First-principles data

WSe₂ (R3m, no. 160), cell parameters taken from WS₂
functional: HSEsol
calculated smallest direct gap: 2.200 eV
measured: WSe2 (P63/mmc): smallest direct gap = 1.69 eV (as the energy of the A exciton, extrapolated to 0 K, by reflectance contrast spectroscopy, on a flake 20 nm thick)

Pb₂SSe (R3̄m, no. 166)
functional: PBE0
calculated smallest direct gap: 1.350 eV
measured: PbS0.5Se0.5 (alloy, Fm-3m): band gap = 0.33 eV (300 K)

HgZnS2 (P3m1)
functional: DFT-LDA
remark: doubtful: the gap is so narrow that the bands may be crossed or inverted
calculated smallest direct gap: 0.133 eV

Sb2S3 (Pnma), +0.75% uniaxial strain along [010]
functional: PBE0
calculated smallest direct gap: 2.480 eV
measured: unstrained Sb2S3 (Pnma): smallest direct gap = 1.72 eV (single crystal, optical absorption)

BaLuO₂I (Cmcm, no. 63)
functional: optB88-vdW
calculated smallest direct gap: 2.920 eV

Ga₄TeSeS₂ (P3m1, no. 156)
functional: GW (G0W0 from PBE)
calculated smallest direct gap: 1.080 eV

AlN (Fm-3m)
functional: DFT (PBEsol)
calculated smallest direct gap: 5.537 eV
measured: AlN (F-43m): smallest direct gap = 5.93 eV (film, spectroscopic ellipsometry)

LuAlO₃ (R3̄c, no. 167), cell parameters taken from ScAlO₃
functional: PBE0
calculated smallest direct gap: 8.143 eV

alpha-BaSnP₂O₈, uniaxial strain ε = +1.6% along [001]
functional: HSE06@PBE
calculated smallest direct gap: 5.932 eV
measured: unstrained BaSnP2O8 (C2/m): optical gap = 3.65 eV (UV absorption edge, UV-Vis absorption)

In₆P₃As₂Sb (P4̄m2, no. 115)
functional: r2SCAN0
calculated smallest direct gap: 1.579 eV

Sr₂CdTeO₆ (C2/m, no. 12)
functional: PBE0@PBE
calculated smallest direct gap: 3.992 eV
measured: Sr2CdTeO6 (P21/c): band gap = 3.8 eV (powder, diffuse reflectance)

In₄Ga₃P₆As (Cm, no. 8), [010]–[100] shear strain: +3.38%
functional: HSE06 hybrid DFT
calculated smallest direct gap: 1.489 eV

PbHg₅S₆ (Pm, no. 6)
functional: PBEsol+D3(BJ)
calculated smallest direct gap: 0.468 eV

Ba2ZnWO6 (Fm-3m)
functional: GW (G0W0 from PBEsol)
calculated smallest direct gap: 4.539 eV

CdZnNb2S7 (C2)
functional: HSEsol
calculated smallest direct gap: 1.311 eV

Sc₂GeSiO₇ (Cm, no. 8), +2.4% (010) biaxial strain
functional: DFT (PBEsol)
calculated smallest direct gap: 4.442 eV

Pb₃Se₂Te (C2/c, no. 15)
functional: WC
calculated smallest direct gap: 0.467 eV

wurtzite ZnS, starting from the wurtzite structure
functional: B3LYP
calculated smallest direct gap: 3.815 eV
measured: band gap = 3.91 eV (2H, 2 K, gap at Gamma)

thenardite (Na2SO4) (Fddd)
functional: DFT-LDA
calculated smallest direct gap: 4.967 eV

cubic perovskite CsCdF₃, uniaxial strain ε = -1% along [110]
functional: DFT (PBEsol)
calculated smallest direct gap: 4.325 eV

SrTiO3 (Amm2), +1.5% uniaxial strain along [001]
functional: B3LYP
calculated smallest direct gap: 4.509 eV
measured: unstrained SrTiO3 (cubic perovskite, Pm-3m): smallest direct gap = 3.75 eV (Γ-Γ)

Ga₂SeS, freestanding sheet, biaxially strained in plane by +4.5%
functional: DFT (PBEsol)
calculated smallest direct gap: 1.496 eV

GaYAs₂ (P3m1, no. 156)
functional: DFT (PBE)
calculated smallest direct gap: 0.393 eV

InAlO₃, freestanding sheet, cell parameters taken from GaAlO₃
functional: DFT (PBEsol)
calculated smallest direct gap: 1.546 eV

BiSb₃Te₆ (R3m, no. 160), +1.5% (010) biaxial strain
functional: r2SCAN+D4
remark: doubtful: the gap is so narrow that the bands may be crossed or inverted
calculated smallest direct gap: 0.096 eV
measured: unstrained BiSb3Te6 (alloy, R-3m): band gap = 0.17 eV (FTIR absorption edge)

HfTiO₄ (Pc, no. 7)
functional: DFT (PBEsol)
calculated smallest direct gap: 2.902 eV

Zn₂STe (Cm, no. 8)
functional: HSE06@PBE
calculated smallest direct gap: 1.359 eV

Ge₅SiN₈ (R3̄m, no. 166), +2.25% (112̄0) biaxial strain
functional: HSE06@PBE
calculated smallest direct gap: 2.702 eV

NaLaMo₂O₈ (I4̄, no. 82), P = 4 GPa
functional: HSE06@PBE
calculated smallest direct gap: 5.320 eV

CdZn₃STe₃ (Pm, no. 6), +1% (001) biaxial strain
functional: DFT (PBE)
calculated smallest direct gap: 0.714 eV

SiGe (P3m1, no. 156), P = 2 GPa
functional: GW (G0W0 from PBE)
calculated smallest direct gap: 1.189 eV

ZnGaAlSe4 (I-4), at 1 GPa
functional: HSE06@PBE
calculated smallest direct gap: 2.960 eV